DFT results

Ga$_{2}$Au$_{2}$MgSr (space group P$\bar{3}$m1, trigonal); optPBE-vdW; density of electronic states g(E) within roughly 0.2 eV on either side of the Fermi level 0.379 states/eV per atom
scheelite-type SrMoO4 (space group I41/a); G0W0+BSE; lowest direct exciton binding energy 1.767 eV; E$_{opt}$ (first bright exciton) 4.626 eV; index of refraction n at a wavelength of 589 nm accounting for electron-hole attraction 1.915 [experiment: refractive index = 1.94 (scheelite, single crystal)]
TaGaSr$_{2}$O$_{6}$ (space group I4/m, tetragonal); PET-OMAD-S (machine-learned potential); cell volume per atom 12.2 Å^3/atom [experiment: volume = 12.27 Å³/atom (298 K, diffraction)]
SnB2TiS6 (space group R-3); PBEsol; bulk modulus B 55 GPa
InLaO$_{3}$ (space group P6$_{3}$/mmc, hexagonal), [11$\bar{2}$0] axis strained uniaxially by -3%; MACE-MPA-0+D3(BJ) (machine-learned potential); cell volume per atom 15.7 Å^3/atom [experiment: unstrained InLaO3 (Pnma): volume = 13.97 Å³/atom (295 K, diffraction)]
zinc blende MgSe (space group F$\bar{4}$3m, cubic), biaxially strained by +3% in the (110) plane, cell otherwise fixed; PET-OMAD-S (machine-learned potential); energy difference ΔE with respect to the unstrained lattice 14.04 meV/atom; average of the two in-plane principal stresses (tension taken as positive) 2.718 GPa
VTaP2 (space group Imm2), on the lattice of VMoP2; LDA+SOC; density of electronic states g(E) within roughly 0.2 eV on either side of the Fermi level 0.208 states/eV per atom; Fermi-surface average of v$_{F}$ 2.631 10⁵ m/s
V$_{2}$Mg$_{2}$O$_{7}$ (space group C2/m, monoclinic), biaxially strained by -1.5% in the (100) plane, cell otherwise fixed; PBEsol (remark: without LO-TO splitting); highest Γ-point phonon frequency 932 cm^-1